When SrTe (Fm-3m) is measured, the smallest direct gap is 3.6 eV (optical spectroscopy). At the PBE+D3(BJ) level, rocksalt strontium monotelluride shows a calculated minimum vertical band gap of 2.554 eV.
According to r²SCAN, WReS3Te in P21/m (remark: doubtful: it includes the strain energy of another functional's geometry) has an enthalpy of formation of -0.46 eV per atom.
According to r2SCAN+rVV10, monoclinic Ge2Pb2SSe7 in Cm, No. 8 (remark: doubtful: it includes the strain energy of another functional's geometry) has an enthalpy of formation of -0.21 eV per atom.
At the PBE level, monoclinic GeO4Sn in P21/c, No. 14 (under biaxial strain of -1.5% in the (100) plane) shows an energy relative to the unstrained structure of 5.276 meV atom⁻¹ and a mean in-plane normal stress in the tension-positive convention of -4.841 GPa.
At the PBEsol level, trigonal lead hafnium zirconium selenide (Pb3HfZr2Se9) in P3m1, No. 156 (at a pressure of 2 GPa) shows a volume per atom of 28.0 A^3/atom.
At the PET-OMat-S (machine-learned potential) level, monoclinic sodium copper tungsten oxide (Na2Cu2WO6) in C2/m, No. 12 shows a lowest q = 0 optical phonon frequency ν_opt (minus sign if imaginary) of 97.24 cm^-1.
According to r²SCAN, rhombohedral C2NbSi in R3m, No. 160 has a density of states within about 0.2 eV of the Fermi energy of 0.442 states/eV per atom and a mean carrier speed at the Fermi energy of 3.415 10⁵ m/s.
According to PBEsol, MgZnO2 in Pmn21 (+1% biaxial strain in the (001) plane) has an a of 3.302 Å, a b-axis length of 5.663 Å, a c-axis length of 5.116 Å, a volumetric mass density of 4.224 g cm⁻³, an average nearest-neighbor distance of 1.977 Å and a shortest Zn nearest-neighbour distance of 1.980 Å.
At the HSE06@PBE level, inverse spinel dicadmium stannate in Imma, No. 74 shows a calculated band-gap energy of 1.78 eV.
According to LDA, cubic Ge7Si in P-43m, No. 215 (under biaxial strain of +0.8% in the (111) plane) has an energy relative to the unstrained structure of 1.590 meV atom⁻¹ and a mean in-plane normal stress in the tension-positive convention of 1.458 GPa.
According to PBE, cubic potassium chlorostannate in Fm-3m, No. 225 (under biaxial strain of +1.5% in the (001) plane) has a lowest q = 0 optical phonon frequency ν_opt (minus sign if imaginary) of -42.71 cm^-1.
At the PBE level, zinc-blende AlP in F-43m (+2.25% biaxial strain in the (001) plane, other dimensions held) shows an average nearest-neighbor distance of 2.420 Å, a shortest Al nearest-neighbour distance of 2.420 Å and a distance from Al to its farthest first-shell neighbor of 2.420 Å.
According to SCAN, orthorhombic C4GeSi5 in Imm2, No. 44 has a density of states within about 0.2 eV of the Fermi energy of 0.070 states/eV per atom.
According to r²SCAN, Pb2SSe in P4/nmm (-0.75% biaxial strain in the (001) plane) has a strain perpendicular to the (001) plane of 0.143 %.
According to PBE, hexagonal scandium hafnium aluminum nitride (ScHf4AlN2) in P-6m2, No. 187 has a calculated band-gap energy of 0.00 eV.
Experiment gives unstrained Sb (R-3m) a volume of 30.14 Å³/atom (diffraction). At the PET-MAD-S 1.6 (machine-learned potential) level, A7 elemental antimony (+1% axial strain in the [11-20] direction) shows a volume per atom of 31.8 A^3/atom.